DFT results

When RbMn7Ge2 [Cmcm] is calculated with DFT-r2SCAN, the net magnetic moment μ is 0.4 μ_B/atom. When NaCu6Rh9O18 [P31m] (compare: mixture) is calculated with DFT-PBEsol, the V_0 (PBEsol) is 12.09 Å^3/atom, the energy of formation ΔE_f (GGA-PBEsol) is -0.736 eV atom⁻¹ and the maximum local magnetic moment (PBEsol) is 0.12 μB. We ran DFT-r2SCAN on the (31-2) surface of Sc2Zr3CoNi4Sn5 [C2] and found that its surface energy per unit area is 1.8 J m⁻². We ran r2SCAN+rVV10 on V_In^0 in InGeTe [R-3m] (In-rich) and found that its defect formation energy is 2.2 eV. When HgWSe2 [P-6m2] is calculated with r2SCAN+rVV10, the G-modulus is 22 GPa and the modulus of elasticity is 57 GPa. We ran DFT-r2SCAN on CaCdZnAs2 [P3m1] and found that its E_b (hydrogenic donor) is 4.1 meV, its hydrogenic donor radius is 79.5 angstrom and its static relative permittivity ε_r screening a point charge is 21.9. We ran DFT-r2SCAN on Zr4Mn5Ni3 [Amm2] and found that its maximum on-site magnetic moment is 3.25 μB, its μ_0M is 0.47 T, its abs(P(E_F)) is 9 % and its energy of the lowest non-ferromagnetic order relative to the ferromagnetic state is -96 meV per magnetic atom. We ran r2SCAN+rVV10 on Li2Cd3SnP4 [I-42m] and found that its calculated bandgap energy is 0.7 eV. We ran DFT-r2SCAN on Ti3W2NiCu3 [I4mm] and found that its net magnetic moment μ is 0.0 μ_B/atom. We ran r2SCAN+rVV10 on HgBeTe2 (112) [P-4m2] and found that its ionization potential is 5.2 eV. When V3O2Te4 [C2/m] is calculated with r2SCAN+rVV10, the volume per atom is 24 Å^3/atom. When a neutral Ni vacancy in Ti4Ni3Pd9 [Amm2] is calculated with DFT-r2SCAN, the change in net magnetic moment per vacancy is 0.00 μB. As measured, Cu2MnAl (Fm-3m) has a bulk modulus of 109.9 GPa (300 K, from the elastic constants measured by Michelutti et al.). When Cu2MnAl Heusler alloy is calculated with DFT-PBEsol, the bulk elastic modulus is 144 GPa. We ran DFT-r2SCAN on the (010) face of pentavanadium octasulfide (V5S8) [C2/m] and found that its surface energy per unit area is 0.7 J m⁻². We ran DFT-r2SCAN on Ca2YAl3Hf2O12 [I41/acd] and found that its bulk elastic modulus is 151 GPa. When Pa2GeO6 [P-1] (temperature: 300) is calculated with Boltzmann equation in PET-MAD, on a structure that the potential relaxed and DFT didn't, the mean lattice thermal conductivity κ_L at 300 K (BTE, machine learning potential) is 2.01 W m-1 K-1, the phonon thermal conductivity in the direction of highest conductivity at 300 K from Boltzmann transport calculations with an ML potential is 2.35 W m-1 K-1, the MLIP-BTE phonon thermal conductivity at 300 K, minimised over all directions is 1.51 W m-1 K-1, the ratio of maximum to minimum directional lattice thermal conductivity at 300 K from the Boltzmann transport equation with a machine learning interatomic potential is 1.55, the isotopically pure mean κ_L at 300 K (MLIP, BTE) is 2.01 W m-1 K-1 and the average fractional linewidth Γ/ω at T = 300 K from the phonon BTE with an ML potential is 4.79 %. When Zr4Tl4C3 [R-3m] is calculated with DFT-r2SCAN, the calculated density is 9.40 g/cm^3, the cohesion energy is 5.52 eV atom⁻¹ and the total DOS at the Fermi energy is 0.24 per eV per atom. Experiment gives SiC (cubic, F-43m) a smallest direct gap of 6.0 eV (300 K). When 10H-SiC [P3m1] is calculated with DFT-HSE06, the calculated direct band gap is 4.12 eV. When MgScInS4 [P2/c] is calculated with DFT-HSE06, the calculated direct band gap is 2.61 eV and the calculated band gap including spin-orbit coupling is 2.60 eV. When Ca2NiCuAs2 (11-24) [P-6m2] (no spin) is calculated with r2SCAN+rVV10, the work function Φ is 3.9 eV. We ran r2SCAN+rVV10 on Li2VF6 [Pnma] (remark: the magnetic order is undecided) and found that its maximum on-site magnetic moment is 0.77 μB, its μ_0M is 0.12 T and its energy of the lowest non-ferromagnetic order relative to the ferromagnetic state is 0.0 meV per magnetic atom. When V_Mn^0 in Mg35Mn4GeO40 [Cm] is calculated with r2SCAN+U, the change in net magnetic moment per vacancy is 5 μB. We ran DFT-HSE06 on Cu2SiTeSe2 [Cc] and found that its calculated bandgap energy is 1.6 eV. When Na3Ba4CuTe4F4 [P-42m] is calculated with DFT-HSE06, the calculated bandgap energy is 3.2 eV.